DFT results

| formula | symmetry | system | experiment | functional | remark | result |
|---|---|---|---|---|---|---|
| trigonal TeAs2 | P-3m1 | +0.75% uniaxial strain along [1-100] | - | r²SCAN+D3(BJ) | - | a-axis lattice constant 3.937 Å; length of lattice vector c 16.66 Å; theoretical density 6.210 g/cm³; mean nearest-neighbor separation 2.713 Å; shortest bond length from As to its first coordination sphere 2.575 Å; first-shell As bond distance (max.) 2.959 Å |
| orthorhombic Ca2SnO4 | Pbam | +3% biaxial strain in the (100) plane | Ca2SnO4 (Pbam): a = 5.754, b = 9.702, c = 3.266 Å (diffraction, on the paper's own axes) | HSE06 hybrid DFT | - | a-axis lattice constant 5.650 Å; lattice parameter b 10.05 Å; length of lattice vector c 3.364 Å; theoretical density 4.570 g/cm³; mean nearest-neighbor separation 2.163 Å; shortest bond length from Sn to its first coordination sphere 2.038 Å |
| cubic HfZr3Co2 | Fd-3m | - | - | DFT (PBE) | - | a-axis lattice constant 12.12 Å |
| monoclinic Pb3ZrTi2O9 | Pm | +1.6% uniaxial strain along [001] | - | r2SCAN meta-GGA | - | a-axis lattice constant 5.806 Å; lattice parameter b 3.966 Å; length of lattice vector c 9.127 Å; theoretical density 7.783 g/cm³; mean nearest-neighbor separation 2.024 Å; shortest bond length from Zr to its first coordination sphere 1.968 Å |
| triclinic C14H14N4O6 | P-1 | -2.4% uniaxial strain along [010] | C14H14N4O6 (P-1): a = 3.671, b = 7.603, c = 12.478 Å (single crystal, 100 K, single-crystal X-ray diffraction, on the paper's own axes) | HSE06+D3 | - | a-axis lattice constant 3.823 Å; lattice parameter b 7.248 Å; length of lattice vector c 12.41 Å; theoretical density 1.634 g/cm³; mean nearest-neighbor separation 1.134 Å; shortest bond length from O to its first coordination sphere 1.240 Å |
| rhombohedral TiSn2S3Se3 | R3 | - | - | HSE06+D3 | - | a-axis lattice constant 6.370 Å; length of lattice vector c 18.52 Å; theoretical density 4.734 g/cm³; mean nearest-neighbor separation 2.519 Å; shortest bond length from Se to its first coordination sphere 2.636 Å; first-shell Se bond distance (max.) 2.665 Å |
| tetragonal Sn2CrTe2F2 | P-4m2 | +1.5% biaxial strain in the (001) plane | - | r2SCAN meta-GGA | not the ground state | a-axis lattice constant 4.123 Å; length of lattice vector c 9.702 Å; theoretical density 5.865 g/cm³; mean nearest-neighbor separation 2.611 Å; shortest bond length from Sn to its first coordination sphere 2.516 Å; first-shell Sn bond distance (max.) 2.516 Å |
| trigonal Rb2CuNiCl6 | P-3m1 | - | - | r2SCAN meta-GGA | - | a-axis lattice constant 6.961 Å; length of lattice vector c 5.903 Å; theoretical density 3.391 g/cm³; mean nearest-neighbor separation 2.622 Å |
| triclinic C10H6Cl2N2S2 | P-1 | at 2 GPa | - | HSE06+D3 | - | a-axis lattice constant 5.923 Å; lattice parameter b 7.109 Å; length of lattice vector c 12.29 Å; theoretical density 1.913 g/cm³; mean nearest-neighbor separation 1.295 Å; shortest bond length from N to its first coordination sphere 1.291 Å |
| Ag2ZnSiSSe3 | Cm | Cm order with 67% unlike pairs | - | HSE06 hybrid DFT | - | a-axis lattice constant 7.738 Å; lattice parameter b 7.851 Å; length of lattice vector c 7.282 Å; theoretical density 5.108 g/cm³; mean nearest-neighbor separation 2.331 Å |
| orthorhombic Nb2Co2GeSi | Pmc2_1 | at 12 GPa | - | r2SCAN meta-GGA | - | a-axis lattice constant 3.618 Å; lattice parameter b 6.954 Å; length of lattice vector c 6.161 Å; theoretical density 8.666 g/cm³; mean nearest-neighbor separation 2.369 Å; shortest bond length from Nb to its first coordination sphere 2.586 Å |
| monoclinic In3PAsSb | Pm | -2.4% uniaxial strain along [100] | - | r2SCAN meta-GGA | - | a-axis lattice constant 7.410 Å; lattice parameter b 4.418 Å; length of lattice vector c 10.75 Å; theoretical density 5.399 g/cm³; mean nearest-neighbor separation 2.618 Å; shortest bond length from Sb to its first coordination sphere 2.765 Å |